Simulation summary

Formula & Symmetry & System & Functional & Remark & CBM depth below vacuum [eV] & expt. \\
\hline
B20 RuGe & No. 198 & (111) surface plane, terminated by 3 Ru over 3 Ge, from the bulk band edges & DFT (r2SCAN) & - & 4.38 & - \\
Ba8AgBi5 & I-4 & (100) surface, ending in half a plane of AgBi over 2 Ba, from the bulk band edges & r²SCAN+rVV10 & - & 2.57 & - \\
Sr2HfGeO6 & P4/mmm & (001) surface, ending in SrO over GeO2, from the bulk band edges & hybrid DFT (HSE06) & - & 0.75 & - \\
MgCdTe2 (magnesium cadmium telluride) & No. 115 & (100) surface plane, terminated by MgTe over CdTe, from the bulk band edges & r²SCAN+rVV10 & - & 3.73 & - \\
intermetallic Nd3Au3Bi4 & No. 220 & (110) surface plane, terminated by NdAu over Bi, from the bulk band edges & r²SCAN+rVV10 & 4f levels left out & 3.71 & - \\
2H-WS2 & No. 194 & (0001) surface plane, terminated by S over W, from the bulk band edges & r²SCAN+rVV10 & - & 4.16 & WS2 (R3m): electron affinity = 3.62 eV (film, 1 layer, inverse photoemission with UPS) \\
BiMg2O2(PO4) & Cmcm & (010) surface, ending in 2 O over P, from the bulk band edges & DFT (r2SCAN) & - & 4.18 & - \\
C30H28Co2N6O10 & No. 2 & (100) surface plane, terminated by H (out of CH2) over HO (out of C2H3O), O, H (out of CoHO), CoO (out of CoHO), CH, H, CHNO, CN, CH, C2H2 (out of C2H3O), C, C, CHNO, CH2, CH (out of CH2) and 2 C, from the bulk band edges & r²SCAN+rVV10 & - & 2.85 & - \\
BaAu2SiSe4 & No. 23 & (010) surface plane, terminated by 2 Se over BaAu2Si, from the bulk band edges & r²SCAN+rVV10 & - & 4.23 & - \\
K4HgAs2 (potassium mercury arsenide) & No. 166 & (10-14) surface plane, terminated by K over As, from the bulk band edges & r²SCAN+rVV10 & - & 1.73 & - \\
K2NdP2S7 & No. 14 & (10-3) surface plane, terminated by half a plane of S over half a plane of K4S8, half a plane of S and P, from the bulk band edges & hybrid DFT (HSE06) & 4f levels left out & 2.84 & - \\
CaSn2O5 & P-1 & (001) surface, ending in half a plane of Sn over O, from the bulk band edges & hybrid DFT (HSE06) & - & 4.60 & - \\
LaS2 & Pnma & (100) surface, ending in S over LaS, from the bulk band edges & DFT (r2SCAN) & - & 4.39 & - \\
MnW2Se2S4 & No. 7 & (100) surface plane, terminated by S over W, S and S, from the bulk band edges & r²SCAN+rVV10 & - & 4.62 & - \\
BaCrF5 (barium chromium fluoride) & No. 19 & (110) surface plane, terminated by half a plane of F over half a plane of F and F, from the bulk band edges & hybrid DFT (HSE06) & - & 2.63 & - \\
NdBi2O4Cl & No. 123 & (114) surface plane, terminated by BiO2 over NdCl, from the bulk band edges & DFT (r2SCAN) & 4f levels left out & 3.99 & - \\
Zr2Pd2GaBi & I-42d & (110) surface, ending in Zr2Pd2GaBi over Zr2Pd2GaBi, from the bulk band edges & DFT (r2SCAN) & - & 3.62 & - \\
marcasite-type NiSe2 & No. 58 & (110) surface plane, terminated by Se over Se and 2 Ni, from the bulk band edges & DFT (r2SCAN) & - & 5.45 & - \\
Sr3La4O9 & Cc & (201) surface, ending in SrO over Sr, from the bulk band edges & DFT (r2SCAN) & - & -0.96 & - \\
Ba6Fe8S15 (barium iron sulfide) & No. 87 & (101) surface plane, terminated by S over BaFeS2, from the bulk band edges & DFT (r2SCAN) & - & 3.84 & - \\
Co3S4 (cobalt sulfide) & No. 227 & (100) surface plane, terminated by Co over 2 S, from the bulk band edges & DFT (r2SCAN) & - & 5.17 & - \\
InGaN2 (indium gallium nitride) & No. 26 & (100) surface plane, terminated by InN over GaN, from the bulk band edges & hybrid DFT (HSE06) & - & 3.73 & - \\
CsV3O6(SeO3)2 & No. 173 & (10-10) surface plane, terminated by O over half a plane of O, half a plane of O and CsVSe, from the bulk band edges & hybrid DFT (HSE06) & - & 4.73 & - \\
strontium sulfoapatite (Sr10(PO4)6S) & - & (0001) surface plane, terminated by Sr over 3 O, from the bulk band edges & hybrid DFT (HSE06) & - & -0.14 & - \\